Computed values

At the PBE level, monoclinic hafnium dioxide (remark: doubtful: it includes the strain energy of another functional's geometry) shows a formation energy of -3.55 eV per atom. In experiments on it, the formation enthalpy is -1145 kJ/mol, or -3.955 eV/atom (298 K, Barin thermochemical tables).

At the RPBE level, YZnSn (Imma) (remark: doubtful: it includes the strain energy of another functional's geometry) shows a formation energy of -0.40 eV per atom.

At the PBEsol level, Ga3AlAs4 (Pmm2) shows a formation energy of -0.34 eV per atom.

At the PBEsol level, InBeN (P21/c) shows a formation energy of -0.41 eV per atom.

According to r²SCAN+rVV10, Pd4Sn2Si3 (Amm2) (remark: doubtful: it includes the strain energy of another functional's geometry) has a formation energy of -0.20 eV per atom.

According to LDA, GaAlPBi (P1) (remark: doubtful: it includes the strain energy of another functional's geometry) has a formation energy of -0.09 eV per atom.

According to LDA, NaC12 (P6/mmm) has a formation energy of 0.00 eV per atom.

At the PET-OMat-S (machine-learned potential) level, Zr3CN2 (C2/m) (C2/m order with 50% unlike pairs) shows a formation energy of -1.56 eV per atom.

At the AM05 level, ScAl5N6 (P3m1) (remark: doubtful: it includes the strain energy of another functional's geometry) shows a formation energy of -1.49 eV per atom.

According to revPBE, Nb4C3Ge (P63/mmc) (remark: doubtful: it includes the strain energy of another functional's geometry) has a formation energy of -0.59 eV per atom.

At the PW91 level, WMo2ReS8 (P-6m2) (remark: doubtful: it includes the strain energy of another functional's geometry) shows a formation energy of -0.86 eV per atom.

At the r2SCAN level, Al3RhN (Pm-3m) shows a formation energy of -0.59 eV per atom.

At the LDA level, Mg2CaHgO4 (R3m) (remark: doubtful: it includes the strain energy of another functional's geometry) shows a formation energy of -2.51 eV per atom.

According to PBE+D3(BJ), ZrSeTe (R3m) has a formation energy of -0.99 eV per atom.

According to MACE-MPA-0+D3(BJ) (machine-learned potential), lanthanum lutetium oxide (LaLuO3) (C2/m) has a formation energy of -3.73 eV per atom.

According to MACE-MPA-0 (machine-learned potential), BaCaMg2O4 (P4/mmm) has a formation energy of -2.52 eV per atom.

At the LDA level, K5Cd2As3 (I4/mmm) shows a formation energy of -0.34 eV per atom.

According to SCAN, delafossite PdCoO2 (remark: doubtful: it includes the strain energy of another functional's geometry) has a formation energy of -1.23 eV per atom.

At the revPBE+D3(BJ) level, Ga5P4Sb (Imm2) (remark: doubtful: it includes the strain energy of another functional's geometry) shows a formation energy of -0.27 eV per atom.

According to PBEsol, TiW (R3) has a formation energy of 0.05 eV per atom.

At the MACE-MPA-0 (machine-learned potential) level, Mg2GeZnO4 (Amm2) shows a formation energy of -1.92 eV per atom.

At the r2SCAN level, AgSrLaTeO6 (F-43m) shows a formation energy of -1.98 eV per atom.

At the LDA level, ordered Cd0.5Hg0.5Se0.5Te0.5 (P3m1) (remark: doubtful: it includes the strain energy of another functional's geometry) shows a formation energy of -0.25 eV per atom.

At the PBEsol level, Fe5Co3 (Cmmm) (remark: doubtful: it includes the strain energy of another functional's geometry) shows a formation energy of 0.00 eV per atom.

According to SevenNet-0 (machine-learned potential), InGaNSb (Pmn21) has a formation energy of -0.04 eV per atom.

According to WC, NbFeSb (F-43m) has a formation energy of -0.39 eV per atom.

At the PBE level, In2B2N3As (Pmm2) shows a formation energy of 0.13 eV per atom.

At the PBEsol level, α-sodium cobalt oxide shows a formation energy of -1.40 eV per atom.

According to PBEsol, ordered Hf0.125Ti0.875N (P2/m) has a formation energy of -1.95 eV per atom.

According to r²SCAN+rVV10, ordered Cd0.5Zn0.5O (P-4m2) has a formation energy of -1.40 eV per atom.

According to PBE, NbMoO4 (I-4m2) has a formation energy of -2.10 eV per atom.

At the PET-OMat-S (machine-learned potential) level, antiperovskite Co3ZnN shows a formation energy of -0.13 eV per atom.